Task: estimate the B3LYP result for B2 AuTm.
Answer: average volume per atom 23.0 A^3/atom
When AuTm (Pm-3m) is measured, the volume is 21.73 Å³/atom (diffraction).

Q: What does HSE06 give for sodium metaborate (space group R-3c, #167)?
A: The average volume per atom is 11.0 A^3/atom.
Experiment gives NaBO2 (R-3c) a volume of 11.08 Å³/atom (diffraction).

Task: estimate the r2SCAN0 result for TaCl4 (space group C2/m).
Answer: computed minimum direct band gap 3.16 eV

Task: estimate the r2SCAN0 result for SrIn2O4 (space group Pnma).
Answer: average volume per atom 13.0 A^3/atom
Measurements on SrIn2O4 (Pnma) find a volume of 13.10 Å³/atom (diffraction).

Q: What does HSE06 give for scheelite-type calcium molybdenum oxide?
A: The cell parameter a is 5.240 Å and the c lattice constant is 11.464 Å.
In experiments on it, a = 5.226, c = 11.43 Å (scheelite, 298 K, X-ray diffraction).

Task: estimate the optB86b-vdW result for strontium magnesium tin selenide (SrMgSnSe4) (space group Fdd2, #43).
Answer: computed E_gap 1.76 eV
Experimentally, SrMgSnSe4 (orthorhombic) has a band gap of 1.8 eV.

Q: What does r2SCAN give for the Ce-In compound CeIn3 (space group Pm-3m, #221)?
A: The heat of formation is -0.54 eV/atom.
As measured, CeIn3 (Pm-3m) has a formation enthalpy of -47.88 kcal/mol (AuCu3 type, 298 K, DTA).

Task: estimate the an optimally tuned hybrid with spin-orbit coupling result for M'-yttrium orthotantalate (on the r2SCAN structure).
Answer: computed minimum direct band gap 6.81 eV
In experiments on YTaO4 (C2/c), the optical gap is 5.0 eV (single crystal, absorption edge from Tauc plots of polarized transmittance).

Task: estimate the BEEF-vdW result for rock-salt HfC (space group Fm-3m).
Answer: average volume per atom 12.6 A^3/atom

Q: What does vdW-DF-cx give for alamosite (lead(II) metasilicate)?
A: The average volume per atom is 14.8 A^3/atom.
When it is measured, the volume is 14.79 Å³/atom (diffraction).

Q: What does LDA give for Ca3Al2Si3O12 (space group Ia-3d) (remark: of the electrons alone, at long wavelengths)?
A: The refractive index n is 1.81 and the birefringence Δn is 0.000.
Experimentally, it has a refractive index of 1.75 (grossular, single crystal, at 589 nm, natural green gem variety, Merelani mint).

Task: estimate the revPBE+D3 result for rock-salt AgBr (space group Fm-3m) (remark: of the electrons alone, at long wavelengths).
Answer: refractive index n 2.45 and birefringence Δn 0.000
In the lab, it shows a refractive index of 2.25 (bromyrite, at 589 nm, cubic).

Q: What does SCAN give for tetragonal thallium indium selenide?
A: The elastic constant C33 is 80.2 GPa, the elastic constant C44 is 11.6 GPa and the elastic constant C66 is 11.1 GPa.
As measured, TlInSe2 (I4/mcm) has a C33 of 83.54 GPa (single crystal, ultrasonic pulse-echo overlap), a C44 of 11.88 GPa (single crystal, ultrasonic pulse-echo overlap) and a C66 of 11.24 GPa (single crystal, ultrasonic pulse-echo overlap).

Task: estimate the LAK result for cubic caesium lead chloride.
Answer: elastic constant C33 58.6 GPa, elastic constant C44 4.5 GPa and elastic constant C66 4.5 GPa
Experimentally, it has a C44 of 5.04 GPa (by ultrasound).

Task: estimate the revPBE+D3 result for Ba4Ga4SnSe12 (space group P-421c).
Answer: computed E_gap 1.50 eV
As measured, Ba4Ga4SnSe12 (P-421c) has a band gap of 2.16 eV (tetragonal).

Q: What does r2SCAN give for HgCl2 (space group Pnma)?
A: The cell parameter a is 12.900 Å, the b-axis lattice constant is 5.973 Å and the c lattice constant is 4.385 Å.
As measured, it has a = 12.735, b = 5.963, c = 4.325 Å (diffraction, on the paper's own axes).

Q: What does PBE+D3 give for CuHgSe2O6 (space group P21/c, #14)?
A: The μ_spin(Cu) is 0.60 Bohr magnetons.

Task: estimate the vdW-DF2 result for alpha-dysprosium sesquisulfide.
Answer: cell parameter a 7.549 Å, b-axis lattice constant 3.958 Å and c lattice constant 15.518 Å
In the lab, it shows a = 10.609, b = 3.864, c = 10.429 Å (diffraction, on the paper's own axes).

Q: What does vdW-DF2 give for TmAu2 (space group I4/mmm)?
A: The average volume per atom is 22.7 A^3/atom.
In experiments on TmAu2 (I4/mmm), the volume is 19.69 Å³/atom (diffraction).

Q: What does r2SCAN0 give for the Mn-Ga compound MnGa4 (space group Im-3m, #229)?
A: The cell parameter a is 5.657 Å.
Measurements on it find a = 5.596 Å (cubic PtHg4 type, 300 K, powder X-ray diffraction).

Task: estimate the r2SCAN+rVV10 result for L12 Rh3Zr (space group Pm-3m, #221).
Answer: elastic constant C33 356 GPa, elastic constant C44 158 GPa and elastic constant C66 158 GPa

Q: What does revPBE give for rock-salt RbBr (space group Fm-3m)?
A: The elastic constant C33 is 19.3 GPa, the elastic constant C44 is 4.2 GPa and the elastic constant C66 is 4.2 GPa.
As measured, RbBr (Fm-3m) has a C44 of 3.8 GPa (cubic, single crystal, 300 K).

Q: What does AM05 give for MnAl2O4 spinel (space group Fd-3m)?
A: The μ_spin(Mn) is 3.83 Bohr magnetons.
In the lab, it shows an ordered moment of 3.91 μB (cubic, for Mn, 4.2 K).

Q: What does PBE+D3 give for B2 AgMg?
A: The cell parameter a is 3.269 Å.
When it is measured, a = 3.287 Å (CsCl type (B2)).